First-principles data

| compound | space group | case | functional | remark | result | measured |
|---|---|---|---|---|---|---|
| ordered Ga0.5Al1.5O3 | R-3 | +2% isotropic strain within the (0001) plane | DFT-LDA | - | E(ε) − E(0) 12.10 meV per atom; avg. in-plane stress (+ = tension) 10.25 GPa | - |
| LuNi2 Laves phase | Fd-3m | -0.8% uniaxial strain along [001] | PET-OMAD-S (machine-learned potential) | - | E(ε) − E(0) 0.343 meV per atom; stress along the uniaxial loading direction (positive for tension) -0.968 GPa | - |
| SnGeSb2Te5 | Cm | - | DFT (PBEsol) | - | smallest first-neighbour distance of tellurium 2.827 Å; maximum first-shell Te–neighbour separation r_max 3.291 Å | - |
| β-H2NiO2 | - | 1 GPa | r2SCAN+rVV10 | - | magnetic moment per atom 0.4 Bohr magnetons per atom | - |
| indium chromium bromide (InCrBr3) | P2_1/c | -1.5% isotropic strain within the (001) plane | HSE06 hybrid DFT | - | magnetic moment per atom 0.8 Bohr magnetons per atom | - |
| silver titanium molybdenum oxide (Ag2TiMoO6) | P4/mmm | - | DFT (PBE) | - | Hill shear modulus 76.04 GPa; modulus of elasticity (Hill average) 199.6 GPa; C11 352.4 GPa; C12 101.6 GPa; C13 101.2 GPa; C33 291.3 GPa | - |
| cesium potassium cobalt fluoride (Cs2KCoF5) | P4/mbm | - | PBE+U | - | heat of formation -2.7 eV/atom | - |
| HgZnTe2 | R3m | +1.2% biaxial strain in the (0001) plane | DFT (PBEsol) | - | lowest optical phonon frequency at Γ (imaginary shown as negative) 25.22 cm^-1 | - |
| ordered Si0.5Ge0.5 | P-3m1 | - | GFN1-xTB (tight binding) | without LO-TO splitting | top zone-centre optical mode 385 cm^-1 | Si0.5Ge0.5 (diamond-type random alloy, Fd-3m): highest zone-centre phonon 490 cm⁻¹ (film, 300 K, Raman scattering) |
| Ag3Cu3Al2 | R-3m | -2.4% biaxial strain in the (0001) plane | EAM (force field) | - | E(ε) − E(0) 8.693 meV per atom; avg. in-plane stress (+ = tension) -3.895 GPa | - |
| HfO2 | C2/m | - | r2SCAN meta-GGA | - | density ρ 8.138 g/cm^3; ⟨dNN⟩ 1.984 Å; cell parameter a 13.07 Å; b lattice parameter 3.950 Å; unit-cell edge length c 6.961 Å; lattice angle β of the conventional cell 107.1 degrees | HfO2 (phase not stated): density 10.01 g/cm³ |
| ordered ScTaAl1.5Ga0.5Si2 | C2 | -3% (001) biaxial strain, out-of-plane dimension fixed | r2SCAN meta-GGA | - | electronic density of states near the Fermi level (within about 0.4 eV) 0.578 states/eV per atom | - |